Q: What does PBEsol give for HfZrTi2Se8 [Pm, no. 6]?
A: The formation energy is -1.1 eV/atom.

Q: What does MACE-MPA-0 (machine-learned potential) give for Nb3Te4 [P63/m]?
A: The formation energy is -0.5 eV/atom.

Task: estimate the PBEsol result for EuSnO2S [P4/mmm].
Answer: formation energy -1.7 eV/atom

Task: estimate the PBEsol result for Sn3HfZr2O9 [Cmmm].
Answer: formation energy -2.5 eV/atom

Q: What does PBE give for NaRbNbSe2 [P3m1, no. 156]?
A: The formation energy is -0.6 eV/atom.

Task: estimate the SevenNet-0 (machine-learned potential) result for In4N3As [Pmm2, no. 25].
Answer: formation energy 0.1 eV/atom

Task: estimate the PET-OMAD-S (machine-learned potential) result for Ge2Al2Te5 [P-3m1, no. 164] (remark: doubtful: it includes the strain energy of another functional's geometry).
Answer: formation energy -0.2 eV/atom

Task: estimate the PET-OMAD-S (machine-learned potential) result for SnSi4CGe4 [R3m, no. 160].
Answer: formation energy 0.3 eV/atom

Task: estimate the MACE-MPA-0 (machine-learned potential) result for Ag5AsBr2 [R-3m].
Answer: formation energy -0.1 eV/atom

Task: estimate the LDA result for a sheet of bismuth phosphide.
Answer: formation energy 0.3 eV/atom

Q: What does PBEsol give for HfZr2N3 [P-3m1, no. 164]?
A: The formation energy is -2.0 eV/atom.

Q: What does r²SCAN+rVV10 give for KLaInTaO6 [P4mm, no. 99] (remark: doubtful: it includes the strain energy of another functional's geometry)?
A: The formation energy is -2.9 eV/atom.

Q: What does optB88-vdW give for Ni4TiZrSi4 [Cmmm, no. 65]?
A: The formation energy is -0.7 eV/atom.

Q: What does r²SCAN give for ScGaAlN3 [P3m1, no. 156] (remark: doubtful: it includes the strain energy of another functional's geometry)?
A: The formation energy is -1.3 eV/atom.

Task: estimate the PBEsol result for Cs4CaPb3Br12 [Im-3m, no. 229].
Answer: formation energy -1.6 eV/atom

Q: What does MACE-MPA-0 (machine-learned potential) give for PbBi4Te7 [P-3m1, no. 164] (remark: doubtful: it includes the strain energy of another functional's geometry)?
A: The formation energy is -0.3 eV/atom.
When it is measured, the formation enthalpy is -223 kJ/mol.

Q: What does WC give for AuRuC2O6 [R-3] (remark: doubtful: it includes the strain energy of another functional's geometry)?
A: The formation energy is -0.8 eV/atom.

Task: estimate the PET-OMat-S (machine-learned potential) result for La2PdNiGa4 [Amm2, no. 38].
Answer: formation energy -0.7 eV/atom

Task: estimate the PET-MAD-S 1.6 (machine-learned potential) result for copper(II) selenide [Fm-3m, no. 225] (remark: doubtful: it includes the strain energy of another functional's geometry).
Answer: formation energy -0.1 eV/atom
When CuSe (P63/mmc) is measured, the formation enthalpy is -39.6 kJ/mol (at 298 K, by calorimetry).

Task: estimate the PET-OMat-S (machine-learned potential) result for AlMoCo4 [F-43m, no. 216].
Answer: formation energy -0.1 eV/atom

Q: What does PBE give for La2Co2Al [P4/mbm, no. 127]?
A: The formation energy is -0.2 eV/atom.

Task: estimate the PBE result for Ca4CI4 [I4/mmm, no. 139] (remark: doubtful: it includes the strain energy of another functional's geometry).
Answer: formation energy -1.0 eV/atom

Q: What does PBE+D3(BJ) give for Au5Sn [R32] (remark: doubtful: it includes the strain energy of another functional's geometry)?
A: The formation energy is -0.1 eV/atom.
As measured, Au5Sn (R32) has a formation enthalpy of -34.8 kJ/mol (ζ′, hcp).

Q: What does MACE-MPA-0 (machine-learned potential) give for BC2N [Pmm2]?
A: The formation energy is -0.2 eV/atom.

Task: estimate the PBEsol result for Sc3YIn2Ga3N9 [P31m].
Answer: formation energy -0.9 eV/atom

Task: estimate the PET-OMat-S (machine-learned potential) result for SnSi2 [Fm-3m].
Answer: formation energy 0.7 eV/atom

Task: estimate the PBEsol result for In6AlP3Sb4 [R3m, no. 160].
Answer: formation energy -0.1 eV/atom

Q: What does LDA give for Ta2S5 [Cmmm, no. 65] (remark: doubtful: it includes the strain energy of another functional's geometry)?
A: The formation energy is -0.7 eV/atom.

Task: estimate the SevenNet-0 (machine-learned potential) result for Ni4Hg3Si3 [Pm, no. 6] (remark: doubtful: it relaxed to a cell whose proportions differ from the given one's by over 8%).
Answer: formation energy -0.2 eV/atom

Task: estimate the AM05 result for a sheet of GeSc2SeTe3 (remark: doubtful: it includes the strain energy of another functional's geometry).
Answer: formation energy -0.9 eV/atom

Task: estimate the MACE-MPA-0 (machine-learned potential) result for Ba2ZrSnO6 [P4/mmm].
Answer: formation energy -2.9 eV/atom

Task: estimate the PBEsol result for NbWO5 [I4mm, no. 107] (remark: doubtful: it includes the strain energy of another functional's geometry).
Answer: formation energy -2.3 eV/atom